brucite-type H2FeO2: theory against experiment

Highest zone-center phonon (calculated without LO-TO splitting)
- calculated, rev-vdW-DF2: 3599 cm⁻¹
- lab: 3624 cm⁻¹ (powder, 295 K, infrared absorption)

Density
- calculated, r²SCAN+rVV10: 3.69 g/cm³
- calculated, HSE06+D3: 3.67 g/cm³
- calculated, rev-vdW-DF2: 3.72 g/cm³
- calculated, r²SCAN: 3.6 g/cm³
- calculated, r²SCAN+U+rVV10: 3.62 g/cm³
- calculated, rVV10: 3.579 g/cm³
- calculated, PBE: 3.46 g/cm³
- lab: 3.4 g/cm³ (hexagonal, 298 K)

Formation energy
- calculated, r²SCAN: -1.115 eV/atom
- calculated, HSE06+D3: -1.309 eV/atom
- calculated, r²SCAN+rVV10: -1.143 eV/atom
- calculated, rev-vdW-DF2: -0.968 eV/atom
- calculated, PBE: -0.89 eV/atom
- calculated, r²SCAN+U+rVV10: -1.253 eV/atom
- lab: -568 kJ/mol, or -1.177 eV/atom (formation enthalpy, 298 K)
- lab: -569 kJ/mol, or -1.179 eV/atom (formation enthalpy, 298.15 K, precipitated)
- lab: -583.3 kJ/mol, or -1.209 eV/atom (formation enthalpy, assessed value)
- lab: -568.2 kJ/mol, or -1.178 eV/atom (formation enthalpy, CdI2 type, 298 K)

Lattice constant a
- calculated, rVV10: 3.24 Å
- calculated, rev-vdW-DF2: 3.167 Å
- calculated, r²SCAN+rVV10: 3.232 Å
- lab: 3.28 Å (C6 type (CdI2))
- lab: 3.258 Å (hexagonal)
- lab: 3.25 Å (CdI2 type (C6))
- lab: 3.24 Å (brucite type)

Cohesive energy
- calculated, r²SCAN: 4.12 eV/atom
- calculated, PBE: 4.03 eV/atom
- calculated, r²SCAN+rVV10: 4.2 eV/atom
- lab: 1918.9 kJ/mol, or 3.9776 eV per atom (298 K)

Lattice constant c
- calculated, r²SCAN+rVV10: 4.437 Å
- calculated, rVV10: 4.586 Å
- calculated, rev-vdW-DF2: 4.619 Å
- lab: 4.6 Å
- lab: 4.605 Å (hexagonal)
- lab: 4.601 Å (300 K, neutron powder diffraction)